Simulation summary

Formula & Symmetry & Case & Method & Theoretical Eg [eV] & experiment \\
\hline
rhombohedral ordered PbZr₀.₅Ti₀.₅O₃ & R3m & - & PBE & 2.73 & - \\
tetragonal NiAl₅ & P4/mmm & - & LDA & 0.00 & - \\
calcite-type chromium(III) borate & - & ferromagnetic & PBE+U & 2.74 & - \\
monoclinic Al₂B₃N₄P & Cm & P = 6 GPa & LDA & 0.00 & - \\
rhombohedral InP₃ (indium triphosphide) & R3̄m & - & PBEsol & 0.00 & - \\
trigonal Ge₂Ga₂O₅ & P3̄m1 & - & r²SCAN & 0.81 & - \\
orthorhombic TiS₂ (titanium(IV) sulfide) & Pca2₁ & with the lattice vectors of HfS₂ & HSE06 & 1.20 & unstrained TiS2 (P-3m1): band gap = 0.2 eV (approximate, degenerate semiconductor) \\
orthorhombic Ta₄CoAl₇ & Imm2 & - & LDA & 0.00 & - \\
PbRe2O6 & R-3m & - & PBE & 0.00 & - \\
monoclinic InScSi₂O₇ & C2 & - & PBE & 3.73 & - \\
SbSI & Pnma & - & PBE+D3(BJ) & 1.55 & band gap = 1.88 eV \\
rhombohedral Hf₂Ti₂C₃N & R3m & uniaxial strain ∥ [11̄00]: +1.6% & PBEsol & 0.00 & - \\
LiLaSb2 & P4/nmm & - & rSCAN & 0.00 & - \\
tetragonal GeF₄ (germanium(IV) fluoride) & I4/mmm & - & PBE0 & 6.92 & - \\
orthorhombic GaAlNSb & Pmm2 & - & PBE+D3(BJ) & 0.00 & - \\
klockmannite copper monoselenide & - & - & rVV10 & 0.00 & - \\
HfNbO4 & R-3m & - & AM05 & 0.00 & - \\
CsCl & Pm-3m & - & PBE & 5.03 & band gap = 8.3 eV (CsCl type, mostly low-temperature values) \\
trigonal ordered MoS₁.₅Te₀.₅ & P3m1 & - & HSE06 & 0.56 & - \\
tetragonal ordered Ba₃Si₀.₅Ge₀.₅O₅ & I4̄2m & (110) plane strained biaxially by +1%, remaining dimensions unchanged & PBEsol & 3.02 & - \\
rhombohedral ordered In₁.₅Al₀.₅PBi & R3m & - & vdW-DF-cx & 0.00 & - \\
hexagonal VSSe & P6̄m2 & -2% isotropic strain within the (0001) plane & PBE+D3(BJ) & 0.00 & - \\
tetragonal AuCu₂AsSe₄ & P4̄2m & with the lattice vectors of AuCu₂AsS₄ & PW91 & 0.00 & - \\
monoclinic W₃GeSi₅ & Cm & - & revTPSS & 0.00 & - \\
monoclinic PtSTe & Cm & uniaxial strain ∥ [010]: +3% & WC & 0.00 & - \\
Zr2O3Se & Pmm2 & - & HSE06@PBE & 2.55 & - \\
tetragonal PdNiSi₂ & P4mm & P = 4.5 GPa & PBEsol & 0.00 & - \\
h-ScN & P63/mmc & started as wurtzite & HSEsol & 1.39 & ScN (Fm-3m): band gap = 0.9 eV \\
MgZnSi2N4 & Pc & at 20 GPa & HSE06@PBE & 5.79 & - \\
BaBrI & F-43m & at 4 GPa & HSE06 & 5.13 & BaBrI (Pnma) at ambient pressure: band gap = 5.58 eV (measured exciton peak) \\
cubic RhPtCuAl & F4̄3m & P = 6 GPa & PBE & 0.00 & - \\
tetragonal Sc₂Ru₃Cu₃C₂ & P4mm & - & WC & 0.00 & - \\